DFT results

PBEsol gives RbKAu2 [Fm-3m] (at 3 GPa) an atomic volume of 27.3 Å3/atom.
HSE06+D3(BJ) gives YSc2AlN4 [R3m] a theoretical electronic band gap of 1.22 eV.
PBE predicts that BaTiS3 [R3m] has a longitudinal wave velocity of the polycrystalline aggregate of 4.592 km/s, a transverse sound velocity v_t of the polycrystalline aggregate of 2.390 km/s and an elastic Debye temperature θ_D of 280.0 K.
When TaGe2 (P6222) is measured, the volume is 15.79 Å³/atom (diffraction). PBEsol gives CrSi2-type TaGe2 an atomic volume of 15.8 Å3/atom.
PBEsol gives Fe6CoNi [Amm2] (+0.5% isotropic strain within the (001) plane) a first-shell Ni bond distance (max.) of 2.463 Å and a (001) out-of-plane strain of -0.371 %.
LDA predicts that LaYO3 [Cm] (+1% isotropic strain within the (001) plane) has an energy difference ΔE with respect to the unstrained lattice of 2.137 meV atom⁻¹ and an average of the two in-plane principal stresses (tension taken as positive) of 2.503 GPa.
PET-MAD-S 1.6 (machine-learned potential) predicts that Cd5Mg5S2Se8 [Cm] has an atomic volume of 26.8 Å3/atom.
GFN1-xTB (tight binding) predicts that In2PAs [P-4m2] (+2% isotropic strain within the (001) plane) has an atomic volume of 27.6 Å3/atom.
LDA gives In2GaPSb2 [Imm2] a theoretical electronic band gap of 0.00 eV.
SevenNet-0 (machine-learned potential) predicts that Cs2YTa2O8 [P4/mmm] has an incompressibility of 56 GPa.
PBE predicts that a two-dimensional structure of SnPtS4 has an a of 3.638 Å, a lattice parameter b of 6.284 Å, an average nearest-neighbor distance ⟨d_NN⟩ of 2.440 Å and a thickness d from the bottommost to the topmost atom of 2.811 Å.
revTPSS gives BaTi2HfO6 [P4/mmm] (at 8 GPa) a mean density of states in a window of roughly ±0.2 eV centred on E_F of 0.443 states/eV per atom.
rVV10 predicts that Sr2TaSnO6 [P4/mmm] (at 4.5 GPa) (remark: doubtful) has a mean density of states in a window of roughly ±0.2 eV centred on E_F of 0.171 states/eV per atom.
MACE-MPA-0 (machine-learned potential) predicts that NbZr2O6 [P-3m1] has a lowest optical phonon frequency at Γ (imaginary shown as negative) of 89.46 cm⁻¹.
WC gives NbNiSi4 [F222] (remark: doubtful: it includes the strain energy of another functional's geometry) a heat of formation of -0.17 eV per atom.
PET-MAD-S 1.6 (machine-learned potential) gives CdZnSeTe [R3m] (+1.5% uniaxial strain along [1-100], other dimensions held) an energy difference ΔE with respect to the unstrained lattice of 1.425 meV atom⁻¹ and a stress along the uniaxial loading direction (positive for tension) of 1.085 GPa.
PBE predicts that SnGe3Si2N8 [Pm] (+2.4% isotropic strain within the (001) plane) has an atomic volume of 12.9 Å3/atom.
In the lab, CrNiAs (P-62m) shows a net moment of 0.37 μB/atom (at 4.2 K, from magnetisation, by an Arrott plot, on a polycrystal). PBE predicts that CrNiAs [P-62m] has a net spin moment of 0.94 Bohr magnetons per atom.
PET-OMat-S (machine-learned potential) predicts that Ruddlesden-Popper Sr3Fe2O6 [I4/mmm] (ε_biax = +2.4% in the (110) plane, all other strains zero) has an energy difference ΔE with respect to the unstrained lattice of 12.71 meV atom⁻¹ and an average of the two in-plane principal stresses (tension taken as positive) of 5.546 GPa.
PET-MAD-S 1.6 (machine-learned potential) predicts that Nb2Ti2CN3 [Cmmm] has an atomic volume of 10.4 Å3/atom.
LDA gives CuPt-ordered Ga2AsSb [R3m] an atomic volume of 25.2 Å3/atom.
PBEsol gives Ge3N4 [I-43d] an energy relative to the P63/m phase of 48.34 meV atom⁻¹.
LDA gives Pb2ZrSnO6 [P4mm] a harmonic average of the effective mass of holes over crystal directions of 0.861 mₑ.
PBEsol predicts that GeSi2O6 [C2] (ε_biax = +1% in the (001) plane, all other strains zero) has a conduction-band effective mass of 0.52 mₑ.